hexagonal ZrWN2 (space group P-6), (0001) in-plane biaxial strain of -3% / r2SCAN / DOS within ~0.4 eV of E_F 0.144 states/eV per atom / E(ε) − E(0) 43.06 meV per atom / mean in-plane normal stress in the tension-positive convention -19.75 GPa
rhombohedral MgZnSSe (space group R3m) / PBEsol / enthalpy of formation -0.90 eV per atom
rhombohedral zinc silicon nitride (space group R3m) / PBEsol / electron effective mass 0.23 mₑ
tetragonal InAl2 (space group I4/mmm), under an applied pressure of 12 GPa / LDA / volume 16.4 Å³ per atom
hexagonal LiCo6P4 (space group P-6m2), (10-10) in-plane biaxial strain of +3% / PET-OMAD-S (machine-learned potential) / volume 11.2 Å³ per atom
alpha-tungsten hemicarbide (space group P-3m1) / PW91 (remark: doubtful: it includes the strain energy of another functional's geometry) / enthalpy of formation 0.01 eV per atom [experiment: formation enthalpy -26.4 kJ/mol, or -0.0912 eV/atom (298 K)]
HfNb3Ge4 (space group Pmmn) / MACE-MPA-0 (machine-learned potential) (remark: without LO-TO splitting) / top zone-centre optical mode 241 1/cm
tetragonal K2TaNbO6 (space group P4/mmm) / PBE (remark: without LO-TO splitting) / top zone-centre optical mode 834 1/cm
monoclinic Sn3S4Se2 (space group Cm) / LDA (VWN) (remark: doubtful: it includes the strain energy of another functional's geometry) / relative energy vs. the C2/m ordering with 39% heteroatomic pairs 1.478 meV per atom
orthorhombic Fe2PtNi (space group Cmmm), (010) in-plane biaxial strain of -1% / PBEsol / DOS within ~0.2 eV of E_F 0.630 states/eV per atom / degree of spin polarisation around E_F -35.96 % / largest local spin magnetic moment μ_spin 2.649 μB / E(ε) − E(0) 3.037 meV per atom / mean in-plane normal stress in the tension-positive convention -3.785 GPa
monoclinic ZrNb2WN4 (space group Cm) / PBEsol (remark: doubtful: it includes the strain energy of another functional's geometry) / enthalpy of formation -1.10 eV per atom
tetragonal ordered Zn0.25Cd0.75Se (space group I-42m) / PBE+D3(BJ) / volume 23.4 Å³ per atom
monoclinic zirconium orthogermanate (space group P2/c) / PBE / lowest zone-center optical phonon frequency (negative if imaginary) 114.5 1/cm
Al3Ga3N4As2 (space group Amm2), at 5 GPa / PBE / volume 14.6 Å³ per atom
hexagonal MoFeSn (space group P6_3/mmc), (0001) in-plane biaxial strain of -3% / SCAN / DOS within ~0.2 eV of E_F 0.492 states/eV per atom / largest local spin magnetic moment μ_spin 2.537 μB
Si7C (space group C2/m) / r2SCAN / DOS within ~0.4 eV of E_F 0.062 states/eV per atom
hexagonal MnCdNF (space group P-6m2), under an applied pressure of 5 GPa / CHGNet 0.3.0 (machine-learned potential) / volume 14.5 Å³ per atom
trigonal elemental sulfur (space group P3_221), under an applied pressure of 1.5 GPa / B3LYP / calculated band gap 2.83 eV [experiment: S (Fddd) at ambient pressure: band gap 2.6 eV (300 K)]
anatase-type zirconium(IV) oxide, (001) in-plane biaxial strain of +1% / r2SCAN / E(ε) − E(0) 2.369 meV per atom / mean in-plane normal stress in the tension-positive convention 2.628 GPa
orthorhombic TiCoSi (space group Pnma) / PBEsol / volume 12.6 Å³ per atom
LaYTe3 (space group P3m1) / PBEsol / mass density 6.028 g/cc / mean distance to the closest neighbouring atom 3.117 Å / lattice parameter a 4.964 Å / c lattice constant 7.884 Å / average distance from the Te site to its first coordination shell 3.468 Å
orthorhombic Co3PtSi8 (space group Pmmm) / PET-OMat-S (machine-learned potential) / enthalpy of formation -0.45 eV per atom
monoclinic Zn10SSe8Te (space group Cm) / PBE+D3(BJ) / electron effective mass 0.11 mₑ
3R-calcium disilicide (space group R-3m), initialized in form 1 of R-3m / PBEsol / lattice parameter a 3.811 Å / c lattice constant 15.68 Å / mass density 2.430 g/cc / mean distance to the closest neighbouring atom 2.624 Å / shortest interatomic distance involving Ca 3.061 Å [experiment: a = 3.825, c = 15.882 Å (3-layer polytype, powder X-ray diffraction); CaSi2 (hexagonal, R-3m): density 2.456 g/cm³]
anti-CdCl2-type Cs2O (space group R-3m) / WC / electron effective mass 0.36 mₑ
trigonal PbSi3C4 (space group P3m1) / PBE (remark: doubtful) / ⟨ε_∞⟩ 8.888
trigonal CoMnTe2 (space group P-3m1) / PBE / DOS within ~0.2 eV of E_F 0.741 states/eV per atom / ⟨v_F⟩ 3.322 10⁵ m/s / degree of spin polarisation around E_F -6.93 % / largest local spin magnetic moment μ_spin 3.284 μB
orthorhombic VHf2NbC4 (space group Pmmm), (001) in-plane biaxial strain of -3% / r2SCAN / calculated band gap 0.00 eV
cubic FeGa (space group Pm-3m) / LDA / volume 11.4 Å³ per atom [experiment: FeGa (R-3m): volume 13.33 Å³/atom (diffraction)]
w-boron nitride (space group P6_3mc), (10-10) in-plane biaxial strain of +1.6% / r2SCAN+D3(BJ)-ATM / static ε_r 7.0 [experiment: unstrained BN (phase not stated): static permittivity 4.15 (283 K, at 1 MHz)]
orthorhombic RuNiGeSi (space group Pmn2_1) / WC (remark: doubtful) / DOS within ~0.2 eV of E_F 0.110 states/eV per atom
orthorhombic Fe2CoNi5 (space group Pmmm), (100) in-plane biaxial strain of -1.6% / PBEsol / volume 10.4 Å³ per atom